crystal  symmetry  system  functional  remark  result  lab value
C2H8CdI2N4Se2  P2_1/c  at the lattice parameters of C2H8CdI2N4S2  SG4  -  harmonic mean of the directional hole effective masses 2.251 mₑ  -
C26H12Se8  P-1  -  TM  -  harmonic mean of the directional hole effective masses 1.964 mₑ  -
BeHg3S4  P-43m  at a pressure of 0.5 GPa  rSCAN  -  harmonic mean of the directional hole effective masses 0.872 mₑ; median energy of optical transitions 4.771 eV  -
CaNaP  F-43m  -  LDA  doubtful  harmonic mean of the directional hole effective masses 3.506 mₑ  -
Cu3Se2Te2V  R3m  -  LDA  -  harmonic mean of the directional hole effective masses 0.538 mₑ  -
AcBi2Li2Na  P-3m1  -  r2SCAN  -  harmonic mean of the directional hole effective masses 0.209 mₑ  -
Br5HfITl2  I4mm  -  TASK  -  harmonic mean of the directional hole effective masses 0.864 mₑ  -
AlCa2O6Ta  Fm-3m  -  r2SCAN  doubtful  harmonic mean of the directional hole effective masses 1.138 mₑ  -
Sr4MgZnSb4  Cm  -  PBEsol  -  harmonic mean of the directional hole effective masses 0.286 mₑ  -
Bi3InSTe5  Cm  -  rVV10  -  harmonic mean of the directional hole effective masses 0.433 mₑ; Hill shear modulus 14.39 GPa; Young's modulus (Voigt–Reuss–Hill average) 36.40 GPa; VRH Poisson's ratio 0.264  -
LN-type O3SnZn  -  under biaxial strain of +1.5% in the (11-20) plane  PBEsol  -  harmonic mean of the directional hole effective masses 2.122 mₑ; E_strain 4.066 meV atom⁻¹; mean biaxial stress (tension positive) 4.022 GPa  -
powellite (CaMoO4)  -  -  vdW-DF2  -  harmonic mean of the directional hole effective masses 2.356 mₑ  -
hexagonal O3W  P6/mmm  under biaxial strain of +1% in the (11-20) plane  r2SCAN  doubtful  harmonic mean of the directional hole effective masses 1.851 mₑ  -
C5H5Cl3Zr  P2_1/m  at a pressure of 1.5 GPa  rVV10  -  harmonic mean of the directional hole effective masses 2.445 mₑ  -
Ruddlesden-Popper Ba2O4Zr  I4/mmm  under +1.5% shear between [001] and [100]  HSE06  doubtful  harmonic mean of the directional hole effective masses 1.480 mₑ  -
C2Br3N  P21/c  at 1.5 GPa  rVV10  -  harmonic mean of the directional hole effective masses 2.094 mₑ  -
Cd2S2SeZn  P3m1  -  r2SCAN  -  harmonic mean of the directional hole effective masses 0.361 mₑ  -
MnO4W  P2/c  -  r2SCAN  -  harmonic mean of the directional hole effective masses 1.032 mₑ; maximum local spin moment 4.470 μB  ordered moment 4.6 μB (for Mn, at a low temperature, by neutron powder diffraction, on a polycrystal)
Cu2BiScSe4  Amm2  -  r2SCAN  -  harmonic mean of the directional hole effective masses 0.726 mₑ; median energy of optical transitions 3.154 eV  -
CH7N7O4  Pc  under biaxial strain of +1.2% in the (001) plane  r2SCAN+D4  doubtful  harmonic mean of the directional hole effective masses 5.025 mₑ  -
As2S5  C2/m  -  rev-vdW-DF2  -  harmonic mean of the directional hole effective masses 0.728 mₑ  -
Ca4Hf3O10  I4/mmm  -  PBEsol  -  harmonic mean of the directional hole effective masses 1.350 mₑ  -
Cl6GePb2  C2/m  at the lattice parameters of Pb2GeBr6  MGGAC  -  harmonic mean of the directional hole effective masses 1.953 mₑ  -
MgO4Sn3  I4mm  -  rev-vdW-DF2  -  harmonic mean of the directional hole effective masses 0.920 mₑ  -
CrF7Na2Ni  Imma  under biaxial strain of -0.5% in the (001) plane  r2SCAN  doubtful  harmonic mean of the directional hole effective masses 6.873 mₑ  -
AlInSi2Te6  P312  -  HSE03  doubtful  harmonic mean of the directional hole effective masses 0.391 mₑ  -
La2PbI2  R-3m  -  r2SCAN+D3(BJ)  -  harmonic mean of the directional hole effective masses 0.662 mₑ; median energy of optical transitions 1.904 eV  -
Bi2O10Se3  C2/c  -  PBEsol  doubtful  harmonic mean of the directional hole effective masses 3.029 mₑ  -
C10H9N3  P-1  at a pressure of 1.5 GPa  r2SCAN+D3(BJ)  -  harmonic mean of the directional hole effective masses 2.459 mₑ  -
CdF6Zr  Cmme  -  optB88-vdW  -  harmonic mean of the directional hole effective masses 2.529 mₑ  -
palmierite-type K2Mo2O8Pb  -  at the lattice parameters of Tl2PbMo2O8  revTPSS  -  harmonic mean of the directional hole effective masses 1.220 mₑ  -
BaTaNO2  Imma  -  r2SCAN  -  harmonic mean of the directional hole effective masses 0.334 mₑ  -